When AlAuS2 (I-42d) is calculated with TASK, the direction-averaged hole mass mh (harmonic mean) is 1.126 m0. We ran MACE-MPA-0+D3(BJ) (machine-learned potential) on Au2NaKSe2 (Amm2) (remark: doubtful: it relaxed to a cell whose proportions differ from the given one's by over 8%) and found that its enthalpy of formation is -0.6 eV per atom. When Al2InSc2N5 (R-3m) (-2.4% biaxial strain in the (0001) plane) is calculated with HSE06, the calculated bandgap energy is 1.8 eV. When Cu4PdSb (F-43m) (+3.38% shear strain between [001] and [110]) is calculated with BEEF-vdW, the calculated bandgap energy is 0.0 eV. When Pb3ZnSTe3 (Amm2) is calculated with MS1 (remark: doubtful), the direction-averaged hole mass mh (harmonic mean) is 0.469 m0. We ran PET-OMAD-S (machine-learned potential) on Zn6SSe2Te3 (P3m1) and found that its lowest q = 0 optical phonon frequency ν_opt (minus sign if imaginary) is 26.87 cm⁻¹, its mean κ_lat (T = 300 K) is 7.077 W/(m K), its basal-plane (⊥ c) lattice thermal conductivity at T = 300 K is 7.719 W/(m K), its c-axis lattice thermal conductivity at 300 K is 5.795 W/(m K) and its directionally averaged lattice thermal conductivity at 300 K without isotope scattering is 7.326 W/(m K). We ran HSE06 on CuRhTiSi2 (I-4m2) (remark: doubtful: it includes the strain energy of another functional's geometry) and found that its enthalpy of formation is -0.6 eV per atom. We ran r²SCAN+D4 on BiCsSeS (Cm) and found that its electron effective mass is 0.23 m0. When TaLi7O6 (R3) (+2.4% uniaxial strain along [0001]) is calculated with r²SCAN50+SOC, the calculated bandgap energy is 9.5 eV. We ran HISS on YFrSe2 (R-3m) and found that its calculated minimum direct band gap is 3.397 eV, its direction-averaged hole mass mh (harmonic mean) is 0.498 m0, its modulus of rigidity (Hill average) is 23.66 GPa, its Young's modulus (Voigt–Reuss–Hill average) is 59.08 GPa, its second-order elastic constant C11 is 71.44 GPa and its second-order elastic constant C12 is 20.29 GPa. When Ge3Si (R3m) (+2% biaxial strain in the (0001) plane) is calculated with r2SCAN, the perpendicular strain ε⊥ along the (0001) normal is -0.633 %. When CsHO (Cmc2_1) is calculated with AK13, the average electronic part of the relative permittivity is 2.513 and the direction-averaged n(0) is 1.585. We ran LDA on In3GaAsBi3 (R3m) and found that its second-order elastic constant C44 is 17.59 GPa, its Poisson's ratio (Hill) is 0.320, its polycrystalline longitudinal elastic wave velocity vl is 3.123 km s⁻¹, its polycrystalline transverse sound velocity is 1.608 km s⁻¹ and its Debye temperature from elastic constants is 167.6 K. When Au4Pd2La (I4/mmm) is calculated with PET-MAD-S 1.6 (machine-learned potential), the modulus of rigidity (Hill average) is 27.24 GPa, the Young's modulus (Voigt–Reuss–Hill average) is 76.06 GPa, the second-order elastic constant C11 is 158.6 GPa, the second-order elastic constant C12 is 130.7 GPa, the second-order elastic constant C13 is 86.12 GPa and the second-order elastic constant C33 is 179.4 GPa. We ran SevenNet-0 (machine-learned potential) on InTlCl3 (R3) (remark: without LO-TO splitting) and found that its top zone-centre optical mode is 229 cm⁻¹. We ran HSE06 on Mo3CrZrTi (R3m) and found that its lowest q = 0 optical phonon frequency ν_opt (minus sign if imaginary) is 171.6 cm⁻¹. We ran LDA on CuPdBa2 (Amm2) and found that its mean atomic volume is 28 Å³ per atom. When Ga2In2As3P (C2) is calculated with PET-OMAD-S (machine-learned potential), the mean atomic volume is 25 Å³ per atom. When Ag2KRbSe2 (P4mm) is calculated with TM, the enthalpy of formation is -0.7 eV per atom. We ran OFR2 on SnHfSe2Te2 (P-3m1) and found that its DOS within ~0.2 eV of EF is 0.148 states/eV per atom. When Cu2ZnTiS2Se2 (Fmm2) is calculated with r²SCAN+SOC, the enthalpy of formation is -0.8 eV per atom. We ran r2SCAN on Zn2MgSrH7F (Amm2) and found that its mean atomic volume is 11 Å³ per atom. We ran OFR2 on CGe2Si5 (P3m1) (+0.75% shear strain between [11-20] and [1-100]) and found that its DOS within ~0.2 eV of EF is 0.067 states/eV per atom. We ran PET-MAD-S 1.6+D3(BJ) (machine-learned potential) on KSbS2 (C2/c) (+0.75% uniaxial strain along [010]) and found that its mean κ_lat (T = 300 K) is 1.542 W/(m K) and its directionally averaged lattice thermal conductivity at 300 K without isotope scattering is 1.546 W/(m K). Experimentally, unstrained KSbS2 (C2/c) has a thermal conductivity of 1.58 W/(m K) (300 K).